{"formula": "Co2NiZn", "sg": "Pmma", "xc": "r2SCAN meta-GGA", "formation energy [eV per atom]": -0.04}
{"formula": "MnRuO4", "sg": "I41md", "xc": "r2SCAN+U", "volumetric mass density [g/cm³]": 6.11}
{"formula": "Cs₂LiNbS₄", "sg": "P1̄", "xc": "GGA-PBE", "net magnetic moment μ [μ_B/atom]": 0.00}
{"formula": "W₆Co₆Be", "sg": "R3̄m", "xc": "r2SCAN meta-GGA", "formation energy [eV per atom]": 0.04}
{"formula": "Cs2CaCoO4", "sg": "Pmn21", "xc": "r2SCAN+U", "cell volume per atom [Å^3/atom]": 19.7}
{"formula": "Ca2MnGaO5", "sg": "Ima2", "xc": "r2SCAN+U+rVV10", "max. atomic moment [Bohr magnetons]": 3.36, "net magnetization [T]": 0.43, "abs(P(EF)) [%]": 100, "energy gain of the FM state over the most stable alternative spin configuration [meV per magnetic atom]": 7}
{"formula": "Ta₃WC₃", "sg": "R3m", "xc": "r2SCAN+rVV10", "formation energy [eV per atom]": -0.58}
{"formula": "Ag₂PdBr₆", "sg": "I4/m", "xc": "HSEsol", "cell volume per atom [Å^3/atom]": 26.7}
{"formula": "Na₂NiP", "sg": "P4/nmm", "xc": "r2SCAN meta-GGA", "formation energy [eV per atom]": -0.37}
{"formula": "BaZn₂(PO₄)₂", "sg": "R3̄", "xc": "r2SCAN meta-GGA", "volumetric mass density [g/cm³]": 4.81, "cohesive energy [eV per atom]": 5.14}
{"formula": "Ni₂MnIn", "sg": "I4/mmm", "experimental value": "Ni2MnIn (Fm-3m): ordered moment = 3.7 μB (for Mn, 15 K, XMCD), saturation moment per atom = 1.1 μB", "xc": "r2SCAN meta-GGA", "max. atomic moment [Bohr magnetons]": 3.84, "net magnetization [T]": 1.05, "abs(P(EF)) [%]": 17, "energy gain of the FM state over the most stable alternative spin configuration [meV per magnetic atom]": 39}
{"formula": "Mn₂V₂O₇ (manganese(II) pyrovanadate)", "sg": "P3̄1m", "experimental value": "Mn2V2O7 (alpha, triclinic, P-1): ordered moment = 5.19 μB (single crystal, for Mn, 4 K, single-crystal neutron diffraction refinement)", "xc": "r2SCAN+U", "max. atomic moment [Bohr magnetons]": 4.16, "net magnetization [T]": 0.00, "energy gain of the FM state over the most stable alternative spin configuration [meV per magnetic atom]": -65}
{"formula": "Mn₃O₄(OH)₄", "sg": "R3m", "xc": "r2SCAN+U", "remark": "the magnetic order is undecided", "net magnetic moment μ [μ_B/atom]": 0.60}
{"formula": "LiMg2Ag", "sg": "Fm-3m", "xc": "GGA-PBE", "formation energy [eV per atom]": -0.22}
{"formula": "H₃SiAsO₆", "sg": "P1", "xc": "r2SCAN+rVV10", "net magnetic moment μ [μ_B/atom]": 0.00}
{"formula": "LiLuGe₂O₆", "sg": "P3̄1c", "case": "compare: mixture", "xc": "PBE against the same mixture", "formation energy from competing phases (GGA-PBE) [meV/atom]": 37}